r2SCAN run on Hf3Al2 (P42/mnm, no. 136) finished: bulk modulus = 122 GPa
r2SCAN run on Hf4N5 (I4/m, no. 87), S interstitial defect (remark: with the framework broken) finished: binding energy of one added S atom = -2.68 eV
r2SCAN+rVV10 run on Ag2Te2S (C2/m), (20-1) surface finished: surface energy = 0.35 J/m2
r2SCAN run on Zn4Sn3RuP16O48 (P1, no. 1) finished: net moment = 0.00 μB/atom
HSE06 run on ordered Mg0.4Cd0.2Zn0.4S (Cmc21, no. 36) finished: calculated least direct gap = 3.46 eV, calculated band gap with spin-orbit coupling = 3.44 eV, density = 3.40 g/cm³, energy above competing phases = 12 meV/atom
r2SCAN run on Ba2Au7Ga12 (P-3) finished: net moment = 0.00 μB/atom
a Pourbaix diagram (r2SCAN, with tabulated energies of ions and oxides) run on Sr3Ga2O6 (R-3c, no. 167), pH: 7 finished: driving force to decompose in water at pH 7 and 1.23 V = 0.48 eV per atom, share of its atoms other than O and H that dissolve or leave as gas at pH 7 and 1.23 V = 60 %, volume of the solids with oxygen that it turns into at pH 7 and 1.23 V, over its own = 0.3
r2SCAN+rVV10 run on V3Si2O8 (Cmce), (130) surface (remark: may be polar) finished: surface energy = 1.93 J/m2
r2SCAN run on Nb5Al2C3 (R-3m, no. 166), neutral Al vacancy, Al-rich finished: defect formation energy = 3.18 eV
r2SCAN+rVV10 run on NdAgSn (P63mc, no. 186) finished: volume = 24.9 Å³/atom
r2SCAN+rVV10 run on ZnMnTe2 (R3m, no. 160), (01-18) facet finished: surface energy = 0.47 J/m2
r2SCAN+rVV10 run on TlSbSeS (P-1) finished: net moment = 0.00 μB/atom
r2SCAN+rVV10 run on BaLaO (P4/nmm) (remark: the magnetic order is undecided) finished: net moment = 0.23 μB/atom
r2SCAN+D4 run on ErSeI (Pmmn, no. 59) finished: density = 5.89 g/cm³, energy above competing phases = -11 meV/atom
the study of adsorption in BEEF-vdW (on RPBE's structures) run on Zr3AlC (Cmcm, no. 63), (010) facet finished: spread of the adsorption energy of CO over BEEF-vdW's ensemble = 0.35 eV
r2SCAN run on Ti2N (Cmcm, no. 63), (130) facet finished: surface energy = 1.85 J/m2
r2SCAN, against HSE06's band edges run on NiSi64 (R-3m), Cu on Ni's site finished: defect's donor level, below the conduction-band bottom = 0.12 eV, defect's deepest level, from the nearer band edge = 0.12 eV
r2SCAN+rVV10 run on Y3AlN (Pm-3m, no. 221), (211) facet finished: work function = 2.96 eV
r2SCAN run on Tm2NpO6 (P42/mnm, no. 136) finished: density = 8.81 g/cm³, energy above competing phases = -9 meV/atom
r2SCAN run on SrTcO3 (Pnma) finished: volume = 12.4 Å³/atom
r2SCAN run on Mg3Hg12RuS16 (I-43m), (211) surface (remark: perhaps lowered by a distortion) finished: surface energy = 0.33 J/m2
r2SCAN run on Ti5TaC3 (C2/m, no. 12), H interstitial defect finished: binding energy of one added H atom = 0.73 eV, volume that one added H atom takes up = 0.4 Å³, change of the cell's net moment with one H atom added = 0.00 μB
r2SCAN+rVV10 run on ordered In0.75Ga0.25Sb (I-42m, no. 121) finished: bulk modulus = 48 GPa
r2SCAN run on Cu4TiTe4 (I-42m, no. 121) finished: bulk modulus = 57 GPa